Computed values

At the revPBE+D3 level, CaMn2O4 marokite (remark: in its own antiferromagnetic order) shows a magnetic moment of 0.00 μB/atom.
At the RPBE level, 1T-CrTe2 in P-3m1 (remark: in its own antiferromagnetic order) shows a magnetic moment of 0.00 μB/atom. In the lab, it shows a saturation moment per atom of 0.5667 μB.